At the GFN1-xTB (tight binding) level, ordered Si0.5Ge0.5 in Pmma ((4,4) superlattice) shows a G_Hill of 40.18 GPa and a Hill Young's modulus EH of 103.1 GPa.
According to MACE-MPA-0 (machine-learned potential), TaTiNb2Re4 in P2/m ((1,1) superlattice) has a G_Hill of 115.1 GPa, a Hill Young's modulus EH of 305.9 GPa, a Poisson's ratio (Hill) of 0.329, a polycrystalline longitudinal sound velocity of 5.481 km/s, an isotropic aggregate VS of 2.766 km/s and a Debye temperature (elastic) of 366.4 K.
Experiment gives GaAs (F-43m) a shear modulus of 46.6 GPa and a Young's modulus of 116 GPa. According to GGA-PBE, wurtzite GaAs in P63mc has a G_Hill of 39.90 GPa, a Hill Young's modulus EH of 98.12 GPa, a c11 of 119.8 GPa, a c12 of 37.86 GPa, a c13 of 22.78 GPa and a c33 of 137.9 GPa.
According to MACE-MPA-0 (machine-learned potential), FeSeS in Pmn21 has a G_Hill of 94.32 GPa, a Hill Young's modulus EH of 230.1 GPa, a maximum phonon frequency at Γ (simulation cell) of 330.1 cm⁻¹, a Poisson's ratio (Hill) of 0.220, a polycrystalline longitudinal sound velocity of 6.487 km/s and an isotropic aggregate VS of 3.888 km/s.